First-principles data

SnSi3C4 (P-43m) by DFT-PBEsol => calculated largest energy gap near the Fermi level 1.699 eV, calculated HOMO-LUMO energy gap ΔE_HL 1.699 eV
SnGeSiN4 (Pm), Ga substituting for Sn (site 1 of 2), 1 in 4 by DFT-PBE (remark: doubtful) => calculated largest energy gap near the Fermi level 1.701 eV
CsAlO2 (Fd-3m) by HSE06@PBE => calculated largest energy gap near the Fermi level 5.958 eV, calculated HOMO-LUMO energy gap ΔE_HL 5.958 eV
TiAsCl, two-dimensional (2D) nanosheet by HSEsol => calculated largest energy gap near the Fermi level 1.314 eV, calculated HOMO-LUMO energy gap ΔE_HL 1.314 eV
Y2TaNbO8 (C2, #5), Br replacing O (site 1 of 4), 1 in 16 by HSE06@PBE => calculated largest energy gap near the Fermi level 3.457 eV, calculated HOMO-LUMO energy gap ΔE_HL 1.907 eV, total spin moment m_s of the cell 1 μB, largest atomic spin magnetic moment 0.640 μB
hexagonal perovskite rubidium nickel chloride, neutral Ni vacancy, 30-atom cell by DFT-r2SCAN => calculated largest energy gap near the Fermi level 1.438 eV, calculated HOMO-LUMO energy gap ΔE_HL 0.000 eV
ordered AlP0.75As0.25 (Amm2, #38), neutral Cu at an interstitial site, 32-atom cell by revPBE => calculated largest energy gap near the Fermi level 1.275 eV, calculated HOMO-LUMO energy gap ΔE_HL 0.000 eV
GeSi2N4 (Pm, #6), neutral Si vacancy (site 2 of 4), 28-atom cell by DFT-PBE => calculated largest energy gap near the Fermi level 2.476 eV, calculated HOMO-LUMO energy gap ΔE_HL 0.000 eV
monoclinic HfO2 (P21/c), neutral Hf interstitial, 24-atom cell by DFT-r2SCAN => calculated largest energy gap near the Fermi level 2.583 eV, calculated HOMO-LUMO energy gap ΔE_HL 0.456 eV; vs measured: undoped HfO2 (monoclinic, P21/c): band gap 5.8 eV
MoS2, Cl substituting for S in a sheet, 7.14% Cl by HSEsol => calculated largest energy gap near the Fermi level 1.510 eV, calculated HOMO-LUMO energy gap ΔE_HL 0.000 eV, total spin moment m_s of the cell 1 μB, largest atomic spin magnetic moment 0.360 μB
HfSSe (P3m1, #156) by PBE0 => calculated largest energy gap near the Fermi level 1.558 eV, calculated HOMO-LUMO energy gap ΔE_HL 1.558 eV
MgAl2S2Se2 (R-3m, #166), I replacing Se, under -2.4% of biaxial strain in the (0001) plane (on the ordered crystal's own axes), 12.5% I by PBE+D3(BJ) (remark: doubtful: the moment doesn't fit the electron count, so bands are partly filled on this k-mesh) => calculated largest energy gap near the Fermi level 0.329 eV, calculated HOMO-LUMO energy gap ΔE_HL 0.000 eV
Zr2TiSnN4Cl4 (Fmm2, #42) by PBE0 => calculated largest energy gap near the Fermi level 3.067 eV, calculated HOMO-LUMO energy gap ΔE_HL 3.067 eV
MgCd5S3Se3 (P3m1, #156), neutral O at an interstitial site, 36-atom cell by WC => calculated largest energy gap near the Fermi level 0.790 eV, calculated HOMO-LUMO energy gap ΔE_HL 0.790 eV
Ba2ZrTiO6 (Cm, #8), neutral Li at an interstitial site, 30-atom cell by optB88-vdW => calculated largest energy gap near the Fermi level 2.698 eV, calculated HOMO-LUMO energy gap ΔE_HL 0.000 eV; vs measured: undoped Ba2ZrTiO6 (alloy, Pm-3m): band gap 3.3 eV (diffuse reflectance)
spinel cadmium aluminate by DFT-PBE => calculated largest energy gap near the Fermi level 2.670 eV, calculated HOMO-LUMO energy gap ΔE_HL 2.670 eV
Zn15P2S13 (P1, #1), far pair by DFT-PBE => calculated largest energy gap near the Fermi level 1.821 eV, calculated HOMO-LUMO energy gap ΔE_HL 0.000 eV
WMoS2Se2 (P-6m2, #187) by PBE+rVV10L => calculated largest energy gap near the Fermi level 0.604 eV, calculated HOMO-LUMO energy gap ΔE_HL 0.604 eV; vs measured: WMoS2Se2 (alloy, P63/mmc): optical gap 1.74 eV (nanostructure, UV-Vis absorbance)
Sn2Ge2SSe3 (R3m, #160) by DFT-HSE06 => calculated largest energy gap near the Fermi level 0.489 eV, calculated HOMO-LUMO energy gap ΔE_HL 0.489 eV
ordered ZnS0.5Se0.5 (P3m1, #156), neutral O at an interstitial site, 36-atom cell by LAK => calculated largest energy gap near the Fermi level 2.431 eV, calculated HOMO-LUMO energy gap ΔE_HL 2.431 eV
magnesium indium sulfide (MgIn2S4) (I41/amd, #141), Sn replacing In, 1 in 8 by RPBE => calculated largest energy gap near the Fermi level 1.098 eV, calculated HOMO-LUMO energy gap ΔE_HL 0.000 eV
Hf2ZrSe6 (C2/m), neutral Zr-on-Hf antisite, 27-atom cell by HSE06@PBE => calculated largest energy gap near the Fermi level 1.215 eV, calculated HOMO-LUMO energy gap ΔE_HL 1.215 eV
KLaCl4 (R-3m, #166), neutral Cl vacancy (4-fold site), 24-atom cell by DFT-PBE => calculated largest energy gap near the Fermi level 4.368 eV, calculated HOMO-LUMO energy gap ΔE_HL 0.020 eV
InAlPAs (P3m1, #156), S replacing P, 1 in 9 by PBE0 => calculated largest energy gap near the Fermi level 0.896 eV, calculated HOMO-LUMO energy gap ΔE_HL 0.485 eV, total spin moment m_s of the cell 1 μB, largest atomic spin magnetic moment 0.038 μB
ordered GaSe0.5S0.5 (P-6m2, #187), Cd replacing Ga (next to 1 Ga and 3 S), 1 in 16 by PBE+D3(BJ) => calculated largest energy gap near the Fermi level 0.810 eV, calculated HOMO-LUMO energy gap ΔE_HL 0.000 eV
chalcopyrite magnesium silicon nitride, neutral Si vacancy, 32-atom cell by HSEsol => calculated largest energy gap near the Fermi level 1.666 eV, calculated HOMO-LUMO energy gap ΔE_HL 1.645 eV, total spin moment m_s of the cell 4 μB, largest atomic spin magnetic moment 0.571 μB; vs measured: undoped MgSiN2 (wurtzite-type superstructure, orthorhombic, Pna21): band gap 5.6 eV (powder, X-ray absorption and emission spectroscopy)
wurtzite ZnO (P63mc), Mg substituting for Zn, 25% Mg by DFT (LDA) => calculated largest energy gap near the Fermi level 1.113 eV, calculated HOMO-LUMO energy gap ΔE_HL 1.113 eV; vs measured: undoped ZnO (P63mc): band gap 3.35 eV (300 K)
B6PN5 (P31m, #157), neutral native N interstitial, 36-atom cell by DFT-HSE06 => calculated largest energy gap near the Fermi level 2.304 eV, calculated HOMO-LUMO energy gap ΔE_HL 1.372 eV, total spin moment m_s of the cell 1 μB, largest atomic spin magnetic moment 0.260 μB
ordered Ge1.5Si1.5N4 (P-6, #174), C replacing N (next to 3 Si), 12.5% C by DFT-PBEsol => calculated largest energy gap near the Fermi level 1.493 eV, calculated HOMO-LUMO energy gap ΔE_HL 0.000 eV
YScGaN3 (P3m1, #156), Zn replacing Ga, 1 in 4 by DFT-HSE06 => calculated largest energy gap near the Fermi level 1.802 eV, calculated HOMO-LUMO energy gap ΔE_HL 0.000 eV
Bi2O2Se (I4/mmm), P substituting for Se, 1 in 5 by r2SCANh => calculated largest energy gap near the Fermi level 0.531 eV, calculated HOMO-LUMO energy gap ΔE_HL 0.000 eV, largest atomic spin magnetic moment 0.497 μB
α-quartz silicon dioxide (P3121, #152), Ga replacing Si, 1 in 9 by DFT-PBEsol => calculated largest energy gap near the Fermi level 5.188 eV, calculated HOMO-LUMO energy gap ΔE_HL 0.000 eV; vs measured: undoped SiO2 (quartz, P3121): band gap 9.0 eV (approximate)